Within EAM (force field), tetragonal WTi2Zr (space group P4/mmm, tetragonal) (remark: without LO-TO splitting) is found to have a maximum zone-center phonon frequency (no LO-TO splitting) of 252 1/cm.
tetragonal AlB4N5 (space group I-4m2, tetragonal) was studied in PET-OMAD-S (machine-learned potential) (remark: without LO-TO splitting), where its maximum zone-center phonon frequency (no LO-TO splitting) equals 1192 1/cm.
Within SevenNet-0 (machine-learned potential), monoclinic ScAsS2 (space group C2/c, monoclinic) (remark: doubtful: it relaxed to a cell whose proportions differ from the given one's by over 8%; without LO-TO splitting) is found to have a maximum zone-center phonon frequency (no LO-TO splitting) of 303 1/cm.
Within r²SCAN, orthorhombic GaIn3Sb4 (space group Pmm2, orthorhombic) (remark: without LO-TO splitting) is found to have a maximum zone-center phonon frequency (no LO-TO splitting) of 202 1/cm.
rhombohedral HfZnLa2O6 (space group R-3, rhombohedral) was studied in MACE-MPA-0 (machine-learned potential) (remark: without LO-TO splitting), where its maximum zone-center phonon frequency (no LO-TO splitting) equals 679 1/cm.
Within PET-OMat-S (machine-learned potential), inverse Heusler SnRuMn2 (space group F-43m, cubic) (remark: without LO-TO splitting) is found to have a maximum zone-center phonon frequency (no LO-TO splitting) of 221 1/cm.
rhombohedral Ga4BP4Sb (space group R3m, rhombohedral) (9 GPa) was studied in r²SCAN (remark: without LO-TO splitting), where its maximum zone-center phonon frequency (no LO-TO splitting) equals 615 1/cm.
Measurements on BS (rhombohedral layered r-BS, R-3m) find a highest zone-centre phonon of 1041 cm⁻¹ (powder, Raman scattering). trigonal BS (space group P-3m1, trigonal) was studied in LDA (remark: without LO-TO splitting), where its maximum zone-center phonon frequency (no LO-TO splitting) equals 1055 1/cm.